First-principles data

hybrid DFT (HSE06) run on Au₃SbSr₄ [I4/mmm, no. 139], +2% biaxial strain parallel to (001) finished: DOS within ~0.2 eV of E_F = 0.465 states/eV per atom, elastic strain energy = 6.345 meV atom⁻¹, average in-plane normal stress (+ tensile, − compressive) = 1.475 GPa
hybrid DFT (HSE06) run on chalcopyrite AgAlSe2 [I-42d] finished: calculated minimum vertical band gap = 2.259 eV, hole effective mass m_h* harmonically averaged over directions = 0.470 mₑ; vs measured: band gap 2.55 eV (chalcopyrite)
SevenNet-l3i5 (machine-learned potential) run on cubic double perovskite Ba₂O₆WZn finished: bulk modulus K = 122 GPa
HSE03 run on InSiTe₃ [P3̄1m, no. 162], shear strain of +4.5% between the [112̄0] and [11̄00] directions finished: calculated electronic band gap = 0.7 eV
hybrid DFT (HSE06) run on CaGaIr₂Y [Imm2, no. 44] finished: calculated electronic band gap = 0.0 eV
DFT (PBEsol) run on Pb₂S₃Sn [Immm, no. 71], relaxed from the Imm2 structure finished: bulk modulus K = 60 GPa
G0W0+BSE run on C₇Cl₅N [Pc, no. 7] finished: E_b (lowest direct exciton) = 1.608 eV, lowest bright exciton energy = 4.063 eV, refractive index n at 589 nm with electron-hole interaction = 1.845
hybrid DFT (HSE06) run on WCoNi6 [Fmmm] finished: DOS within ~0.2 eV of E_F = 0.382 states/eV per atom, spin polarization near the Fermi level = 4.00 %, max. atomic spin moment m_s = 2.193 μ_B
B3PW91 run on LaF3 [P63/mmc], +2% uniaxial strain along [0001], other dimensions held finished: calculated minimum vertical band gap = 9.551 eV, 50th-percentile optical transition energy = 14.85 eV; vs measured: unstrained LaF3 (P-3c1): band gap 9.7 eV
r2SCAN+D3(BJ) run on C₁₈H₄Cl₄Sb₄S₄ [P1̄, no. 2] (remark: doubtful: the cells may differ in a second way, such as a distortion that only some of them made, so their differences needn't come from the stated change) finished: hole effective mass m_h* harmonically averaged over directions = 2.710 mₑ
DFT (PBEsol) run on Sc₈Se₃Sn₄Te [R3̄m, no. 166] finished: formation energy = -1.1 eV/atom
PET-OMat-S (machine-learned potential) run on CuH₃K [P6₃/mmc, no. 194] finished: bulk modulus K = 29 GPa
LAK run on N [Immm, no. 71], at 4.5 gigapascals finished: CBM effective mass = 1.41 mₑ
hybrid DFT (HSE06) run on Cu₂Pt₃ [R3̄m, no. 166], at 20 gigapascals finished: calculated electronic band gap = 0.0 eV
PBEsol+DMFT run on Co₈Fe₄Si₃Sn [Pm3̄m, no. 221] finished: calculated electronic band gap = 0.0 eV
GFN1-xTB (tight binding) run on As₃Ga₄InP₂ [Imm2, no. 44] finished: volume = 24 Å3/atom
DFT (PBEsol) run on Fe₅Ni₂PdPt₂ [P4/mmm, no. 123], (100) in-plane biaxial strain of +2.4%, no out-of-plane cell relaxation (remark: doubtful) finished: elastic strain energy = 20.94 meV atom⁻¹
hybrid DFT (HSE06) run on antifluorite GeMg₂ [Fm3̄m, no. 225], uniaxial strain ∥ [001]: +2%, transverse dimensions constant finished: calculated electronic band gap = 0.5 eV; vs measured: unstrained GeMg2 (Fm-3m): band gap 0.57 eV (optical indirect gap)
DFT (r2SCAN) run on AgAl₃Eu [I4mm, no. 107] finished: volume = 21 Å3/atom
MS-B86bl run on Co3RhAl4 [Im-3m] finished: volume = 12 Å3/atom
PET-OMat-S (machine-learned potential) run on AuEuGeZn₂ [I4mm, no. 107] finished: elastic constant C44 = 30.38 GPa, Poisson's ratio (Voigt–Reuss–Hill average) = 0.328, longitudinal acoustic velocity (polycrystalline average) = 3.334 km s⁻¹, polycrystalline shear wave velocity = 1.688 km s⁻¹, Debye temperature Θ_D from the average sound velocity = 206.1 K
r2SCAN+D3(BJ)-ATM run on SrVAlS4 [P4/nbm] (remark: doubtful) finished: hole effective mass m_h* harmonically averaged over directions = 2.964 mₑ
hybrid DFT (HSE06) run on BaRh3Zn2 [P6/mmm], -3.6% biaxial strain in the (0001) plane, other dimensions held (remark: doubtful: the average over energy may be far from the value at the Fermi level itself, and can even change the other way) finished: DOS within ~0.2 eV of E_F = 0.388 states/eV per atom
DFT (r2SCAN) run on MoCo2NiSi5 [Cm], -0.5% uniaxial strain along [001] finished: volume = 13 Å3/atom
r2SCAN+D3(BJ) run on C₅H₄N₂O₂ [P2₁/m, no. 11], at 1 gigapascals (remark: doubtful) finished: CBM effective mass = 2.86 mₑ
DFT (r2SCAN) run on BaAg2Ga3 [P6/mmm] (remark: doubtful) finished: DOS within ~0.2 eV of E_F = 0.385 states/eV per atom
rev-vdW-DF2 run on GeS [P4/nmm, no. 129] finished: optical absorption threshold at 10 per micron = 1.013 eV, reflectance at 589 nm = 60.29 %, n at 589 nm = 5.493, optical extinction coefficient at a wavelength of 589 nm = 3.629, n at 193 nm = 0.959, optical extinction coefficient at a wavelength of 193 nm = 1.704; vs measured: GeS (Pnma): refractive index 3.267 (at 589 nm)
DFT (PBEsol) run on CuPbF6 [P-3] (remark: doubtful) finished: volume = 14 Å3/atom
DFT (LDA) run on F₆LaNaRb₂ [I4/m, no. 87] finished: CBM effective mass = 0.51 mₑ
PET-OMat-S (machine-learned potential) run on Al₄GeS₁₀Si [P1, no. 1] finished: bulk modulus K = 23 GPa
r2SCAN+SOC run on Au₂GdPb [Fm3̄m, no. 225] finished: magnetic moment per atom = 1.8 Bohr magnetons per atom
PBEsol+D3(BJ) run on C₆H₄ClN₃ [P1̄, no. 2], at 1.5 gigapascals finished: CBM effective mass = 3.37 mₑ